Simulation summary

When WOF3 (P212121) is calculated with r2SCAN+U, the volume is 13.1 Å³/atom.

We ran r²SCAN on orthorhombic I titanium dioxide and found that its shear modulus is 111 GPa and its Young's modulus is 287 GPa. Experimentally, TiO2 (phase not stated) has a shear modulus of 115 GPa. Experimentally, TiO2 (rutile, P42/mnm) has a Young's modulus of 283 GPa (ceramic).

We ran r2SCAN+rVV10 on the (100) surface of Cu2Se (P21/c) and found that its ionization energy is 4.65 eV.

We ran r2SCAN+rVV10 on InScS$_{2}$(0001) surface (R-3m, no. 166) and found that its surface energy is 0.21 J/m2.

We ran r2SCANh on zinc molybdate (P2/c, no. 13) and found that its electronic permittivity is 5.05, its lowest optical vibration at Γ is 91 cm⁻¹ and its highest vibration at Γ, with the longitudinal shift is 928 cm⁻¹.

When tungsten dioxide (C2/c, no. 15) is calculated with r2SCAN+U, the net moment is 0.67 μB/atom.

We ran GGA-PBEsol on CdAg$_{3}$Pd$_{4}$ (I4/mmm, no. 139) and found that its volume is 15.8 Å³/atom.

We ran r²SCAN on NaSbP$_{2}$S$_{6}$ (P2$_{1}$, no. 4) and found that its net moment is 0.00 μB/atom.

We ran r²SCAN on CoNi (I41/amd) and found that its volume is 10.6 Å³/atom.

We ran r²SCAN on CdTiO3 (Pnma) and found that its bulk modulus is 211 GPa. Measurements on it find a bulk modulus of 212 GPa (perovskite, adiabatic aggregate value).

We ran r2SCAN+rVV10 on SnCu$_{2}$PbCaTe$_{4}$(101) surface (P1, no. 1) and found that its surface energy is 0.40 J/m2.

When NbLaBa$_{2}$O$_{6}$ (C2/m, no. 12) is calculated with r2SCANh, the volume is 16.1 Å³/atom. Experiment gives it a volume of 16.10 Å³/atom (diffraction).

We ran the Boltzmann equation for a metal (on r2SCAN's electron-phonon coupling, with PBEsol's spin-orbit correction) on Ag$_{2}$PtPdMg$_{4}$ (P4/mmm, no. 123) (spin-orbit: if heavy) and found that its phonon-limited resistivity at 300 K in r2SCAN, with any correction for spin-orbit coupling is 5.80 μΩ cm, its phonon-limited resistivity at 300 K along the best direction in r2SCAN, with any correction for spin-orbit coupling is 5.67 μΩ cm, its ratio of the highest to the lowest resistivity by direction in r2SCAN, with any correction for spin-orbit coupling is 1.07, its mean free path of electrons at 300 K in r2SCAN, with any correction for spin-orbit coupling is 18.7 nm, its Drude lifetime of the electrons at 300 K is 16.2 fs and its resistivity at 300 K of a square wire 8 nm wide in r2SCAN, with any correction for spin-orbit coupling is 16.7 μΩ cm.

When zinc metaborate(103) surface (I-4, no. 82) is calculated with r²SCAN, the surface energy is 1.23 J/m2.

When the (001) surface of Ti2SeS3 (C2/m) is calculated with r2SCAN+rVV10, the surface energy is 0.18 J/m2.

We ran HSE on Mg$_{6}$LuKS$_{8}$ (P-3m1, no. 164) and found that its computed band gap is 3.74 eV.